Computed values

At the optB88-vdW level, GeSi₂O₆ (C2) (under uniaxial strain of +1% in the [001] direction) shows a computed smallest valence-to-conduction band gap at the same k-point of 4.856 eV.

In experiments on BN (hexagonal (h-BN), P63/mmc), the smallest direct gap is 6.4 eV (film, 300 K, photocurrent spectroscopy). At the mBJ level, wurtzite BN shows a computed smallest valence-to-conduction band gap at the same k-point of 9.594 eV.

As measured, MgSiN2 (Pna21) has a smallest direct gap of 6.35 eV (film, optical transmittance). According to HSE06@PBE, chalcopyrite MgSiN₂ has a computed smallest valence-to-conduction band gap at the same k-point of 4.976 eV.

According to HSE06, a free-standing 2D crystal of BiAsTa₂O₄S₄ has a computed smallest valence-to-conduction band gap at the same k-point of 3.200 eV.

At the LDA level, PbZnSe₂ (P3m1) shows a computed smallest valence-to-conduction band gap at the same k-point of 0.698 eV.

Experiment gives ZrSe2 (P-3m1) a smallest direct gap of 1.61 eV. At the B3PW91 level, ZrSe2 (P42/nmc) shows a computed smallest valence-to-conduction band gap at the same k-point of 1.623 eV.

At the HSE06 level, CuScW₂O₈ (P2) shows a computed smallest valence-to-conduction band gap at the same k-point of 1.845 eV.

When TiO2 (P42/mnm) is measured, the smallest direct gap is 3.2 eV (rutile). At the LDA+U level, rutile TiO2 (P42/mnm) shows a computed smallest valence-to-conduction band gap at the same k-point of 2.074 eV.

According to HSE06, HgCdSTe (P4̄m2) (lattice fixed to that of HgZnSTe) has a computed smallest valence-to-conduction band gap at the same k-point of 0.671 eV.

According to HSE03, Al₃SbAs₂ (P3m1) has a computed smallest valence-to-conduction band gap at the same k-point of 1.195 eV.

Experimentally, Zn2SiO4 (willemite, R-3) has a band gap of 5.4 eV. At the HSE06@PBE level, Zn₂SiO₄ (Pbam) shows a computed smallest valence-to-conduction band gap at the same k-point of 4.241 eV.

According to HSE06@PBE, Cs₂SnICl₅ (I4mm) (biaxially strained by +1.5% in the (100) plane) has a computed smallest valence-to-conduction band gap at the same k-point of 2.702 eV.

At the HSEsol level, In₂Al₂Sb₃As (R3m) (lattice fixed to that of Ga₂Al₂Sb₃As) shows a computed smallest valence-to-conduction band gap at the same k-point of 0.559 eV.

In the lab, unstrained BiTeI (P-3m1) shows a band gap of 0.38 eV. At the PBE0@PBE level, BiTeI (P2₁/c) (lattice fixed to that of AuTeI) shows a computed smallest valence-to-conduction band gap at the same k-point of 1.438 eV.

At the HSE06 level, CdI2-type HfS₂ shows a computed smallest valence-to-conduction band gap at the same k-point of 2.686 eV.

At the GW (G₀W₀@PBE) level, Hf₂PtNiGe₂ (P4̄m2) (biaxially strained by +2% in the (001) plane) shows a computed smallest valence-to-conduction band gap at the same k-point of 1.020 eV.

According to PBE0@PBE, InGa3Se4 (P3m1) (-0.75% uniaxial strain along [11-20]) has a computed smallest valence-to-conduction band gap at the same k-point of 1.983 eV.

As measured, In0.5Ga0.5N (alloy, wurtzite, P63mc) has a band gap of 1.75 eV (film, 295 K, optical absorption). At the optB88-vdW level, ordered In₀.₅Ga₀.₅N (Pmc2₁) shows a computed smallest valence-to-conduction band gap at the same k-point of 0.398 eV.

At the rev-vdW-DF2 level, ordered GeS₀.₅Te₀.₅ (Cm) (under uniaxial strain of +2.4% in the [100] direction, other dimensions fixed) shows a computed smallest valence-to-conduction band gap at the same k-point of 0.851 eV.

At the LDA level, tetragonal PbTiO₃ (P4mm) (under uniaxial strain of -2.25% in the [001] direction, other dimensions fixed) shows a computed smallest valence-to-conduction band gap at the same k-point of 2.732 eV.

In the lab, BaSrTi2O6 (alloy, Pm-3m) shows a smallest direct gap of 3.96 eV (film, optical transmittance). At the GW (G₀W₀@PBEsol) level, BaSrTi₂O₆ (P4/mmm) (applied [110]–[001] shear of +6.75%) shows a computed smallest valence-to-conduction band gap at the same k-point of 3.072 eV.

At the optB88-vdW level, Si₂CGe (I4̄2d) (+1.5% biaxial (100) strain at constant perpendicular cell length) shows a computed smallest valence-to-conduction band gap at the same k-point of 0.606 eV.

At the HSE06@PBE level, BaC₂ (R3̄m) shows a computed smallest valence-to-conduction band gap at the same k-point of 3.185 eV.

When GaAs (F-43m) is measured, the band gap is 1.42 eV (300 K, bulk). At the GW (G₀W₀@PBE) level, wurtzite GaAs (P6₃mc) shows a computed smallest valence-to-conduction band gap at the same k-point of 0.915 eV.

According to SCAN, BaSrZr2O6 (Cmmm) has a computed smallest valence-to-conduction band gap at the same k-point of 3.944 eV.

According to PBE, Pb₂AlNbO₆ (P4/mmm) (under uniaxial strain of +1% in the [110] direction) has a computed smallest valence-to-conduction band gap at the same k-point of 0.940 eV.

According to HSE06, BeZnSeTe (Pmm2) has a computed smallest valence-to-conduction band gap at the same k-point of 2.251 eV.

According to PBE+D3(BJ), SnSSe (P6₃mc) (+1.5% biaxial (0001) strain at constant perpendicular cell length) has a computed smallest valence-to-conduction band gap at the same k-point of 0.944 eV.

At the HSE06@PBE level, Zn₃S₂Se (Cc) (under uniaxial strain of -2.4% in the [100] direction) shows a computed smallest valence-to-conduction band gap at the same k-point of 3.161 eV.

As measured, GaAl3O6 (alloy, R-3c) has a band gap of 7.88 eV (film, XPS energy-loss onset). According to GW (G₀W₀@PBE), GaAl3O6 (R3) has a computed smallest valence-to-conduction band gap at the same k-point of 7.420 eV.

At the HSE06@PBE level, YInGa₂O₆ (P3̄m1) shows a computed smallest valence-to-conduction band gap at the same k-point of 3.730 eV.

According to r2SCAN, ordered Sn₀.₅Si₀.₅O₂ (P2₁/c) (biaxially strained by -2.4% in the (001) plane) has a computed smallest valence-to-conduction band gap at the same k-point of 3.240 eV.